## Mn2Pt3Ni3 [Pmmm]
revPBE results
calculated band gap: 0.00 eV

## In3GaSe2S2 [P3m1]
optB86b-vdW results
calculated band gap: 0.65 eV

## GeBi2SeTe3, sheet, two layers, turned 180°, Se over a deeper Te
DFT (PBEsol) results
calculated band gap: 0.00 eV

## WMoSe₂S₂ [P3m1]
GW (G₀W₀@PBE) results
calculated band gap: 1.28 eV
observed: WMoSe2S2 (alloy, P63/mmc): optical gap 1.74 eV (nanostructure, UV-Vis absorbance)

## tantalum nitride [I4₁md]
DFT (PBE) results
calculated band gap: 0.57 eV
observed: TaN (ε, hexagonal B35): band gap 0 eV (a metal, no gap)

## indium monotelluride, 2D sheet, two monolayers in the same orientation, tellurium above indium
DFT (LDA) results
calculated band gap: 0.94 eV

## In₂GaAlAs₂P₂ [Pmm2], 2:2 superlattice
PBE0@PBE results
calculated band gap: 2.34 eV

## MgSiS₃ [Cc]
HSE06@PBE results
calculated band gap: 3.74 eV

## InGaSe2, sheet, two layers, parallel, Se over In
hybrid DFT (HSE06) results
calculated band gap: 1.77 eV

## TiSeS [P-3m1], 2 + 2 superlattice
PBE+D3(BJ) results
calculated band gap: 0.00 eV

## In₃NPSb [P3m1]
PBE+D3(BJ) results
calculated band gap: 0.00 eV

## CdHgS2 [P3m1], 3 + 3 superlattice
DFT (PBE) results
remark: doubtful: the gap is so narrow that the bands may be crossed or inverted
calculated band gap: 0.10 eV

## AlInGa₄P₆ [P3m1], 1:1 superlattice
PBE0@PBE results
calculated band gap: 2.55 eV

## ordered Ta₀.₅Nb₀.₅Ga₃ [Cmme], 2:2 superlattice
DFT (PBEsol) results
calculated band gap: 0.00 eV

## Hf2GeSiS2 [P-4m2]
hybrid DFT (HSE06) results
calculated band gap: 0.00 eV

## cobalt(II) bromide, 2D sheet, untwisted bilayer, Br over a subsurface Br site of the other layer
HSEsol results
remark: doubtful: the run may have ended in a false, metastable or unconverged electronic or spin state
calculated band gap: 3.22 eV